Calculated properties

ordered Mg$_{0.5}$Hg$_{0.5}$S (#115); DFT (PBEsol); theoretical smallest direct gap 1.077 eV
GdAgO$_{2}$ (#166); HSE06 hybrid DFT; net spin moment 1.75 μB per atom
TiNi$_{4}$Ga (#65), in the ScNi$_{4}$Ga lattice; HSE06 hybrid DFT; theoretical band gap 0.00 eV
TaAl3 (P4/mmm); DFT (PBEsol); average v$_{F}$ 6.138 10⁵ m/s
Au$_{3}$Pd (#194); DFT (PBEsol); E$_{f}$ -0.07 eV per atom [expt.: Au3Pd (alloy, Fm-3m): formation enthalpy -32 kJ/mol (298 K, direct reaction calorimetry)]
Co2P2SeS (P21); HLE16 (remark: doubtful); average ε$_{∞}$ 26.68; n$_{∞}$ (orientational average) 5.165
Na2BeS2 (Ibam); r2SCAN meta-GGA; harmonic mean of the directional hole effective masses 2.184 m0
HfTiTaN$_{3}$ (#107); r2SCAN+SOC; E$_{f}$ -1.61 eV per atom
Sc$_{2}$Al$_{2}$GeO$_{8}$ (#12); r2SCAN meta-GGA; E$_{f}$ -3.05 eV per atom
La$_{3}$CoAl$_{3}$Si$_{2}$ (#189); DFT (PBEsol); E$_{f}$ -0.60 eV per atom
GaAl$_{2}$BAs$_{4}$ (#156); rev-vdW-DF2; volume 21.3 Å^3/atom
CaZn3Se4 (P-43m); DFT-LDA; volume 24.9 Å^3/atom
sodium nickel oxide (#14), +3% shear, axes [100] and [010]; r2SCAN meta-GGA; maximum local spin moment 0.865 μ_B; strain energy per atom 1.724 meV per atom; shear stress σ$_{s}$ 1.882 GPa [expt.: unstrained NaNiO2 (monoclinic Jahn-Teller distorted layered structure, C2/m): ordered moment 1 μB (powder, for Ni, neutron diffraction)]
indium tantalate (#65), in the GaTaO$_{4}$ lattice; HSE06 hybrid DFT; softest optical mode frequency at q = 0 (negative if unstable) -132.7 cm^-1
Ag$_{3}$Sb$_{11}$ (#8); r2SCAN meta-GGA (remark: doubtful); harmonic mean of the directional hole effective masses 0.526 m0
InGa2AlAs4 (R3m); DFT (PBEsol); E$_{f}$ -0.30 eV per atom